zincblende boron arsenide / HSE06 / theoretical minimum direct band gap 4.147 eV; vs measured: smallest direct gap = 4.12 eV (zinc blende, 300 K, spectroscopic ellipsometry)
ScAl3O6 [P-3m1], -1% (0001) biaxial strain / LDA / theoretical minimum direct band gap 4.295 eV
KNaH2 [P4/mmm], sheared by +1.5% between the [110] and [001] axes / BLYP+D3(BJ) / theoretical minimum direct band gap 2.851 eV
A-lanthana / HSE06 / theoretical minimum direct band gap 5.402 eV; vs measured: La2O3 (C-form, Ia-3): optical gap = 5.6 eV (film, onset of strong absorption, UV absorption edge)
2H-copper gallium oxide [P6_3/mmc], -0.5% (0001) biaxial strain / HSE06+D3(BJ) / theoretical minimum direct band gap 3.554 eV; vs measured: unstrained CuGaO2 (Pna21): band gap = 1.47 eV (powder, diffuse reflectance absorption edge)
Cd2AsI, sheet, on the lattice of Cd2AsBr / HSE06 / theoretical minimum direct band gap 0.978 eV
Si2CO6 [C2] / r2SCAN / theoretical minimum direct band gap 6.954 eV
ScIn3N4 [Pm-3m], -4.5% biaxial strain in the (001) plane / SCAN / theoretical minimum direct band gap 1.609 eV
Zr2S3Se [P3m1], on the lattice of Sn2S3Se / B3LYP / theoretical minimum direct band gap 2.289 eV
Cu3VSeS3 [R3m], +0.75% (0001) biaxial strain / PBE0 / theoretical minimum direct band gap 3.149 eV
high quartz (silica), +3% [0001] uniaxial strain / HSE06@PBE / theoretical minimum direct band gap 7.565 eV; vs measured: unstrained SiO2 (P42/mnm): optical gap = 8.75 eV (single crystal, 290 K, optical absorption threshold)
GeBrI, sheet, +1.5% biaxial strain in its plane / PBEsol / theoretical minimum direct band gap 2.689 eV
aluminum oxide (Al2O3) [Pnnm], at 4 GPa / HSE06@PBE / theoretical minimum direct band gap 5.305 eV; vs measured: Al2O3 (α (sapphire), R-3c) at ambient pressure: band gap = 8.8 eV
2H-CuInO2 [P63/mmc], +0.8% biaxial strain in the (11-20) plane / LDA (remark: doubtful: the gap is so narrow that the bands may be crossed or inverted) / theoretical minimum direct band gap 0.474 eV
Na6CdBr8 [Fm-3m] / PBEsol / theoretical minimum direct band gap 3.345 eV
potassium tetrafluoroaluminate (KAlF4) [I-4m2], lattice parameters set to KGaF4 values / B3LYP / theoretical minimum direct band gap 9.008 eV